First-principles data

GeO₄Zr (space group Cmmm, no. 65), -0.8% biaxial strain in the (010) plane by DFT-LDA → energy relative to the unstrained cell 3.104 meV/atom, mean in-plane stress, positive in tension -5.788 GPa
titanium tantalum zirconium nitride (Ti₂TaZrN₄) (space group I4/mmm, no. 139) by MACE-MPA-0 (machine-learned potential) → elastic constant C44 70.64 GPa, Poisson's ratio (Hill average) 0.324, longitudinal speed of sound in a polycrystal 6.987 km/s, transverse speed of sound in a polycrystal 3.569 km/s, elastic Debye temperature 541.1 K
K2PbSe2O8 (space group R-3m), -2.4% biaxial strain in the (11-20) plane, other dimensions held by TPSSh → calculated smallest direct gap 5.301 eV
C₃Ca₄Ir₂NPt₂ (space group Fmmm, no. 69), on the lattice of Sr4Ir2Pt2C3N by PET-OMat-S (machine-learned potential) → lowest optical phonon at the zone centre (negative if imaginary) -60.45 cm⁻¹
nickel platinum fluoride (NiPtF₆) (space group R-3, no. 148) by PBEsol+SOC → net moment 0.2 μB/atom; vs observed: saturation moment per atom 0.136 μB (LiSbF6 type, 4.2 K, magnetization vs 1/H)
Nb2CN (space group P63/mmc) by MACE-MPA-0 (machine-learned potential) → volume 11 Å³/atom
Ti3SeO5 (space group P31m) by DFT-LDA → volume 14 Å³/atom
InHgBi2P2 (space group Pm) by DFT (PBEsol) → volume 25 Å³/atom
Hf₂MoS₄Se₄Ta (space group C2/m, no. 12) by vdW-DF (remark: not the ground state) → density of states within about 0.4 eV of the Fermi level 0.369 states/eV per atom, spin polarisation near the Fermi level 18.86 %, largest spin moment on one atom 1.707 μB
MoPt3 (space group P63/mmc) by r2SCAN meta-GGA → density of states within about 0.2 eV of the Fermi level 0.670 states/eV per atom
Li-Pd-Au compound LiPdAu₆ (space group I4/mmm, no. 139) by DFT (PBEsol) → bulk modulus 152 GPa
SSe₄Sn₂Te₃Ti₂ (space group P1, no. 1), +1.2% shear strain between [010] and [001] by optPBE-vdW → energy relative to the unstrained cell 0.144 meV/atom, shear stress 0.119 GPa
β-HgS (space group F-43m, no. 216) by r2SCAN meta-GGA → volume 26 Å³/atom; vs observed: volume 25.05 Å³/atom (diffraction)
cubic BaF₂ by HSE06 hybrid DFT → calculated band gap 8.7 eV; vs observed: band gap 11.0 eV (cubic fluorite)
Ag-Rh compound Ag₂Rh₅ (space group I4/mmm, no. 139), +1% uniaxial strain along [001] by r2SCAN meta-GGA → mean transverse strain -0.293 %
indium gallium aluminum antimonide (InGa₂AlSb₄) (space group R3m, no. 160) by HISS → calculated smallest direct gap 0.823 eV
Cs3Rb2AgSb2 (space group R-3m) by N12 (remark: doubtful) → mean electronic relative permittivity 7.624, long-wavelength refractive index (mean over directions) 2.761
AlAsB₃N₃ (space group Cm, no. 8) by GFN1-xTB (tight binding) → volume 10 Å³/atom
alpha-ThSi2-type LaSi₂ (space group I4₁/amd, no. 141) by r2SCAN meta-GGA → volume 22 Å³/atom
yttrium nickel phosphide (YNi₂P₂) (space group P-3m1, no. 164), on the lattice of ScNi2P2 by r2SCAN meta-GGA → resistivity times mean free path, ρλ (along c) 11.69 10⁻¹⁶ Ω m²
Ta-Cu compound Ta₃Cu₂ (space group I4/mmm, no. 139), at 4 GPa by r2SCAN+SOC → volume 15 Å³/atom
Ta (space group Im-3m), -1% uniaxial strain along [001] by AM05 → density of states within about 0.2 eV of the Fermi level 1.356 states/eV per atom, mean Fermi velocity 5.901 10⁵ m/s, Drude plasma energy (mean over directions) 8.871 eV, Drude plasma energy (in the basal plane) 8.801 eV, Drude plasma energy (along c) 9.010 eV, resistivity times mean free path, ρλ (mean over directions) 4.229 10⁻¹⁶ Ω m²; vs observed: unstrained Ta (Im-3m): plasma energy 7.2 eV (295 K, Drude fit), plasma energy 6.2 eV
kesterite-type Cu₂S₄SiZn by PET-OMAD-S (machine-learned potential) → volume 18 Å³/atom; vs observed: Cu2S4SiZn (Pmn21): volume 18.26 Å³/atom (296 K, diffraction)
AlAs₃Ga₂InSb (space group Cm, no. 8), +2% biaxial strain in the (100) plane, other dimensions held by DFT (PBEsol) (remark: without LO-TO splitting) → top optical phonon 328 cm-1
indium gallium aluminum phosphide (InGa₃Al₄P₈) (space group R3m, no. 160) by GFN1-xTB (tight binding) → volume 22 Å³/atom
P₂Si₂TaV (space group P4mm, no. 99) by HSE06 hybrid DFT → bulk modulus 188 GPa
titanium niobium molybdenum carbide (Ti₄NbMo₃C₄) (space group R3m, no. 160) by vdW-DF-C09 (remark: doubtful: it includes the strain energy of another functional's geometry) → energy of formation -0.5 eV/atom
magnesium niobium iodide (MgNbI₄) (space group R-3m, no. 166) by r2SCAN+D3(BJ) → volume 32 Å³/atom
HKS (space group I4mm, no. 107) by PBE0 → volume 26 Å³/atom
platinum silver antimonide (Pt₆AgSb) (space group Fm-3m, no. 225) by DFT (PBEsol) (remark: without LO-TO splitting) → top optical phonon 199 cm-1
chalcopyrite P₂SnZn (space group I-42d, no. 122), +2% biaxial strain in the (001) plane by DFT (PBEsol) → lowest optical phonon at the zone centre (negative if imaginary) 81.62 cm⁻¹, mean lattice thermal conductivity at 300 K 34.47 W/(m K), lattice thermal conductivity across the c axis at 300 K 33.97 W/(m K), lattice thermal conductivity along the c axis at 300 K 35.47 W/(m K), mean lattice thermal conductivity at 300 K with a single isotope of each element 39.10 W/(m K); vs observed: unstrained P2SnZn (I-42d): thermal conductivity 4.2 W/(m K) (polycrystal, 300 K, flash thermal diffusivity)
Al₃As₂N (space group I-4m2, no. 119), +4.5% biaxial strain in the (001) plane by DFT-LDA → energy relative to the unstrained cell 29.87 meV/atom, mean in-plane stress, positive in tension 6.133 GPa